Calculated properties

When tetragonal MoFePtNi (space group P4mm) is calculated with PBE, the DOS within ~0.2 eV of EF is 0.841 states/eV per atom, the average Fermi velocity is 3.156 10⁵ m/s, the spin polarisation near the Fermi level is -32.74 %, the GH is 108.2 GPa, the Hill-averaged Young's modulus is 278.1 GPa and the stiffness matrix element C11 is 417.9 GPa. We ran PBE0 on the (112̄0) facet of trigonal SnSi₅ (space group P3m1) (6.0 Å film, hydrogen-capped) and found that its electron affinity χ is 2.8 eV. When the (0001) surface of alpha-quartz GeO2 (space group P3221) (9.5 Å film) is calculated with PBEsol, the calculated Eg is 3.5 eV. Experimentally, bulk GeO2 (hexagonal, quartz type, P3121) has a band gap of 6.6 eV. We ran PBE on the (0001) facet of hexagonal Sn (tin) (space group P6₃/mmc) (15.3 Å film, hydrogen-capped) and found that its film thickness t between the outermost non-hydrogen atom centers is 12.34 Å and its d_min (non-H atoms only) is 2.862 Å. When a sheet of HfSTe is calculated with HSE06 (remark: doubtful: the step to a band edge, which was taken from another method's bands, may not hold here), the E_vac − EF is 5.0 eV. When the (100) facet of orthorhombic Si₂CN₄ (space group Aea2) (8.3 Å film) is calculated with optB88-vdW, the E_vac − E_VBM is 6.7 eV. We ran PBE on cubic Cd₃Pr (space group Fm3̄m) (remark: not the ground state) and found that its bulk modulus K is 46 GPa. When monoclinic Ti₂GeO₆ (space group C2) is calculated with PBE, the mean interatomic distance between germanium and its 4 nearest neighbouring atoms is 1.761 Å and the mean interatomic distance between titanium and its 4 nearest neighbouring atoms is 1.821 Å. When a neutral As interstitial in CuAu-ordered InAlAs2 (space group P-4m2) (32-atom cell, from the pure elements) is calculated with PBEsol, the formation energy is 2.7 eV. When the (101̄0) facet of hexagonal CsCdBr₃ (cesium cadmium bromide) (space group P6₃/mmc) (13.2 Å film) is calculated with PBEsol, the surface formation energy is 0.1 J m⁻². When the (110) facet of cubic IrSn₂ (space group Fm3̄m) (11.2 Å film) is calculated with PBEsol (remark: doubtful), the DOS within ~0.2 eV of EF is 0.523 states/eV per atom. We ran EAM (force field) on the (112̄0) facet of rhombohedral PdFe (space group R3̄m) (5.4 Å film) and found that its surface formation energy is 1.8 J m⁻². We ran r²SCAN on a substitutional silver impurity at the copper site in monoclinic CuAlSiSe₄ (space group C2) (1 in 6) and found that its substitution energy E_sub is 0.4 eV. We ran SCAN on rhombohedral V₆BiSb₃ (space group R3m) (remark: doubtful: it includes the strain energy of another functional's geometry) and found that its formation energy from the elements is -0.1 eV/atom. When a sheet of orthorhombic germanium selenide (4 layers) is calculated with rev-vdW-DF2, the calculated Eg is 0.8 eV. When GeSe (Pnma) is measured, the band gap is 1.26 eV (nanostructure, 4 layers, diffuse reflectance). When LaSbO4 (space group Pbcn) is calculated with PBEsol, the direction-averaged hole mass mh (harmonic mean) is 1.316 mₑ. When NiSiAs (space group F-43m) is calculated with PET-OMat-S (machine-learned potential) (remark: doubtful: the cell is unstable against strain in DFT), the bulk modulus K is 130 GPa. We ran r²SCAN on a sheet of Hf₂Zr₂S₅Se₃ and found that its E_vac − E_VBM is 6.2 eV. We ran PBE on Sr2HfTiO6 (space group I4/m) and found that its mean atomic volume is 13 Å³ per atom. When fluorite-type AuGa₂ is calculated with PBEsol, the mean atomic volume is 19 Å³ per atom. In experiments on AuGa2 (Fm-3m), the volume is 18.57 Å³/atom (diffraction). When monoclinic Mg₂CaCl₆ (space group C2/m) is calculated with PBE+D3(BJ), the formation energy from the elements is -2.2 eV/atom. When a substitutional bismuth impurity at the hafnium site (site 5 of 5) in rhombohedral Hf₅ZrTiN₇ (space group R3m) (6.67% Bi) is calculated with PBE, the unit-cell edge length a is 3.226 Å, the c-axis length is 54.96 Å, the average bond length at the dopant site (6 nearest neighbors) is 2.457 Å and the volume change per atom is 2.420 %. When a sheet of Sn₂Ge₂Te₃Se is calculated with PBEsol, the mixing energy relative to isostructural SnGeSe₂ and SnGeTe₂ sheets is 18.32 meV per atom. When the (010) surface of Nb2AsP (space group Imm2) (6.9 Å film) is calculated with PBEsol, the DOS within ~0.2 eV of EF is 0.591 states/eV per atom. We ran PBE on the (101̄0) facet of hexagonal InGaO₃ (5.8 Å film) and found that its E_vac − E_VBM is 6.2 eV. When the (101̄0) facet of hcp osmium (9.4 Å film) is calculated with PBEsol, the mean distance to the closest neighbouring atom is 2.632 Å, the separation of the film's two opposite outermost atomic planes is 7.632 Å and the smallest interatomic separation is 2.613 Å. We ran SevenNet-0 (machine-learned potential) on a neutral missing arsenic atom (site 2 of 2) in orthorhombic ordered AlP₀.₂₅As₀.₇₅ (space group Amm2) (32-atom cell, from the pure elements) and found that its formation energy is 3.4 eV. When the (001) facet of orthorhombic perovskite lanthanum scandate (8.5 Å film) is calculated with MACE-MPA-0 (machine-learned potential), the surface formation energy is 1.1 J m⁻². We ran PBE on a neutral titanium antisite on the calcium site in cubic calcium titanate (40-atom cell, from the pure elements) (remark: doubtful: it includes the strain energy of another functional's geometry) and found that its formation energy is 4.4 eV. When a (0001) film of AuAg3 (about 9 Å thick, with Pd for the outermost Ag) is calculated with PBE (remark: doubtful), the DOS within ~0.2 eV of EF is 0.404 states/eV per atom. When K2Li8TaNbO10 (space group P1) is calculated with PBEsol, the ρ_calc is 3.964 g cm⁻³, the mean distance to the closest neighbouring atom is 1.986 Å, the unit-cell edge length a is 5.773 Å, the cell length b is 5.891 Å, the c-axis length is 8.165 Å and the mean interatomic distance between niobium and its 5 nearest neighbouring atoms is 1.963 Å. When Br substituting for Te (site 2 of 5) in SnGeSb2Te5 (space group Cm) (1 in 20) is calculated with LDA (remark: doubtful: it includes the strain energy of another functional's geometry), the substitution energy E_sub is -1.0 eV.